Within MACE-MPA-0 (machine-learned potential), a neutral S antisite on the Mo site (site 1 of 3) in NbMo3S7Se (P3m1) (pure-element reservoirs, 36-atom supercell) (remark: doubtful: it includes the strain energy of another functional's geometry) is found to have an E_form of 6.02 eV.
NaFeAs (P4/nmm) was studied in PET-OMat-S (machine-learned potential), where its ΔE_f equals -0.27 eV per atom.
Within DFT (PBEsol), a neutral Ge vacancy defect in MgZnGeO4 (Imma) (28-atom supercell) is found to have a M_tot per cell of 3.998 Bohr magnetons and a highest spin moment of any atom of 0.384 Bohr magnetons.
In the lab, bulk Sb2SeTe2 (R-3m) shows a band gap of 0.34 eV (296 K, optical transmission). A sheet of Sb2SeTe2 (R3m) (1 layer) was studied in HSE06 hybrid DFT, where its computed energy gap equals 1.14 eV.
The (100) face of PtNiSi2 (platinum nickel silicide) (Pmn2_1) (t_film = 14.0 Å) was studied in PET-OMAD-S (machine-learned potential), where its γ_surf equals 1.85 J m⁻².
A film with its surfaces parallel to the (001) planes of MnP (manganese phosphide) (approx. thickness 9 Å, Te instead of the outermost P) was studied in DFT (PBE), where its magnetic moment per atom equals 1.01 μ_B/atom.
A neutral Ta vacancy defect in Ta-Ru compound TaRu3 (Pm-3m) (32-atom supercell) was studied in r2SCAN meta-GGA, where its density of states N(E) averaged over approximately E_F ± 0.4 eV equals 1.090 states/eV per atom.
Within optB88-vdW, GeSb2Te4 (R3m) is found to have a computed energy gap of 0.27 eV.
The (110) face of TiSnS4 (titanium tin sulfide) (Imma) (t_film = 10.2 Å) was studied in DFT (PBEsol), where its conduction band minimum below the vacuum level equals 5.60 eV.
Within SevenNet-0 (machine-learned potential), Ca3MgSe4 (calcium magnesium selenide) (Pm-3m) is found to have a bulk modulus B of 50 GPa.
Within TPSS, Cl substituting for O in Si2N2O (Cmc21) (1 in 6) (remark: doubtful: it includes the strain energy of another functional's geometry) is found to have a substitution energy of 6.69 eV.
The (010) face of ordered Sn0.5Si0.5O2 (Cmmm) (t_film = 6.5 Å) was studied in DFT-LDA, where its IP equals 7.72 eV.